[r2SCAN+rVV10] Ga2GeSe (P-4m2): computed band gap = 0.49 eV
[DD-r2SCANH with spin-orbit coupling] zircon-type LuPO4 (I41/amd): computed band gap = 9.86 eV [experiment: optical gap 8.6 eV (host exciton creation energy)]
[GW (G₀W₀@r2SCAN)] As3Be8BiGe8P12 (C2), start: r²SCAN: computed band gap = 1.38 eV
[r2SCAN] AgKTe (P63/mmc): computed band gap = 0.95 eV
[HSE06] CaN6Ti4 (C2/m): computed band gap = 1.15 eV
[G0W0 with spin-orbit coupling] As5ClSr8 (I-4): computed band gap = 2.12 eV
[r2SCAN+U] GeNiO4Zn (Imma): computed band gap = 2.45 eV
[HSE06] O48RhRu11 (C2): computed band gap = 1.74 eV